Computed values

We ran r2SCAN on cubic Mn7Fe [Im-3m, cubic] and found that its formation energy from the elements is 0.05 eV/atom.

When monoclinic Bi5S7 [C2/m, monoclinic] is calculated with r2SCAN+rVV10, the current spin polarization P (majority minus minority) is 0.00 %, the √⟨v_F²⟩ is 4.52 10⁵ m/s, the smallest unscreened plasma frequency for any polarisation direction is 1.20 eV, the ρλ product is 36.5 10⁻¹⁶ Ω m², the (ρλ)_min (best transport axis) is 24.6 10⁻¹⁶ Ω m² and the (ρλ)_max (worst axis) is 110.9 10⁻¹⁶ Ω m².

When chalcopyrite copper aluminum disulfide [I-42d, tetragonal] is calculated with r2SCAN, the volume per atom is 18.4 Å3/atom. Measurements on it find a volume of 18.57 Å³/atom (diffraction).

When trigonal InGeTe3 [P-31m, trigonal] is calculated with r2SCAN, the electronic dielectric constant is 10.69, the minimum optical phonon frequency at q = 0 is 37 cm^-1, the highest zone-centre vibrational frequency including the LO shift is 282 cm^-1, the ω_min of the polar optical modes is 69 cm^-1 and the static birefringence is 1.896.